Simulation summary

Crystal; Symmetry; System; Functional; Remark; Computed band gap [eV]; experiment
YAgSe2; #5; -; rSCAN; -; 1.30; -
Cd2SiS4; #121; [100] axis strained by +3%, remaining dimensions unchanged; r2SCANh; -; 3.07; -
YSc2InN4; Pmmm; -; HSE06; -; 1.68; -
rutile GeO2; -; shear strain of +6.75% between the [001] and [110] directions; HSE06; doubtful: two programs disagree under PBEsol; 3.78; unstrained GeO2 (rutile, P42/mnm): band gap = 4.68 eV (10 K, optical absorption)
YZrCu2; Amm2; -; HSE06; -; 0.00; -
CGe2Si7; R3m; -; HSE06; -; 0.00; -
ordered Hf0.5Zr0.5Mn2; #216; +1% uniaxial deformation along [110]; AM05; -; 0.00; -
GaNbO4; #216; -; HSE06; -; 6.59; -
CaCo2SiSb; #107; (001) plane strained biaxially by -2.4%; rMS-RPBEl; -; 0.00; -
SrMgPd2; R-3m; -; HISS; -; 0.00; -
CeCuOS; P4/nmm; -; HSE06; doubtful; 2.21; -
Bi2Sb2SeSTe4; P2/m; -; HSE06+D3(BJ); -; 0.53; -
InHSe; #2; -; RS-DDH; -; 2.67; -
ordered NaMg0.5Zn0.5Sb0.5As0.5; #25; -; HSE06; -; 0.88; -
AuBO2; Cc; on the lattice of AgBO2; M11; -; 6.99; -
TaCuNi; #194; -; HSE06; -; 0.00; -
CsI3; #166; -; HSE06; -; 2.67; CsI3 (Pnma): band gap = 1.79 eV (single crystal)
chalcopyrite ZnSnN2; #122; at 7.5 GPa; GW (G0W0@r2SCAN); -; 1.12; -
GeS2; Pna21; -; HSE06; -; 3.46; GeS2 (amorphous): optical gap = 3.15 eV
In2ZrF6; #164; ε_biax = -3.6% in the (0001) plane, all other strains zero; HSE06; -; 4.01; -
W2TiSiC4; P3m1; +2% biaxial strain in the (0001) plane, other dimensions held; HSE06; -; 0.00; -
ordered GaTe0.75Se0.25; #156; shear strain of +1.5% between the [0001] and [11-20] directions; HISS+SOC; -; 1.24; -
CaSc2In3; #123; -; vdW-DF-cx; -; 0.00; -
ordered WAl0.5Ga0.5S4; #8; -; r2SCAN; doubtful: the gap is so narrow that the bands may be crossed or inverted; 0.12; -
Na4H2O2BrCl; #6; [010] axis strained by -3%, remaining dimensions unchanged; optB88-vdW; -; 3.50; -
CaAl2P2; R-3m; -; N12-SX; -; 0.70; -
ordered Ga0.5Al0.5BN2; #6; -; DSH; -; 5.93; -
Cs2FeCdC6N6; Fm-3m; at 8 GPa; LDA; -; 4.29; -
Zr2InAs; #8; -; HSE06; -; 0.00; -
CGe2Pb5; I-42m; -; HISS; -; 0.00; -
CaAlSiN3; #4; -; evGW0@r2SCAN; -; 5.56; CaAlSiN3 (orthorhombic, Cmc21): band gap = 4.91 eV
AlB5P5As; #6; +1% uniaxial deformation along [010]; HSE06; -; 0.74; -